Calculated properties

trigonal PbSiGe2 [P3m1]
functional: optB88-vdW
remark: doubtful: it includes the strain energy of another functional's geometry
energy of formation: 0.24 eV per atom

tetragonal SrAl2TiO6 [P4/mmm]
functional: DFT (r2SCAN)
energy of formation: -2.88 eV per atom

W2SiC [P4/mmm]
functional: PET-OMAD-S (machine-learned potential)
energy of formation: 0.82 eV per atom

orthorhombic Au2S3 (digold trisulfide) [Fdd2]
functional: DFT-PBE
remark: doubtful: it includes the strain energy of another functional's geometry
energy of formation: 0.07 eV per atom

tetragonal LaYLu2O6 [P4/mmm]
functional: MS2
remark: doubtful: it includes the strain energy of another functional's geometry
energy of formation: -3.11 eV per atom

wurtzite manganese mononitride
functional: PET-OMat-S (machine-learned potential)
energy of formation: -0.29 eV per atom

orthorhombic LiCuO [Cmcm]
functional: rSCAN
remark: doubtful: it includes the strain energy of another functional's geometry
energy of formation: -1.16 eV per atom
experimental value: LiCuO (I4/mmm): formation enthalpy -391.9 kJ/mol (powder, 298 K, oxide melt drop solution calorimetry)

trigonal HfSSe [P3m1]
functional: DFT (LDA)
remark: doubtful: it includes the strain energy of another functional's geometry
energy of formation: -1.51 eV per atom

orthorhombic Ga2AlSbAs2 [Imm2]
functional: MACE-MPA-0+D3(BJ) (machine-learned potential)
energy of formation: -0.24 eV per atom

tetragonal TaNb2N3 [I4/mmm]
functional: DFT-PBE
energy of formation: -0.96 eV per atom

orthorhombic La2InPbSi2 [Imm2]
functional: MACE-MPA-0 (machine-learned potential)
energy of formation: -0.39 eV per atom

Ta3Nb3CN5 [Cm]
functional: MACE-MPA-0 (machine-learned potential)
energy of formation: -0.99 eV per atom

In7AlAs8 [Pmm2]
functional: PET-OMAD-S (machine-learned potential)
energy of formation: -0.22 eV per atom

rhombohedral ordered In1.5Al0.5O3 [R3]
functional: SevenNet-l3i5+D3(BJ) (machine-learned potential)
energy of formation: -1.97 eV per atom

orthorhombic ordered SrZr0.5Ti0.5O3 [Pmm2]
functional: DFT (r2SCAN)
energy of formation: -3.53 eV per atom

rhombohedral Ag4VAl3O8 [R-3m]
functional: PBE+U
energy of formation: -2.04 eV per atom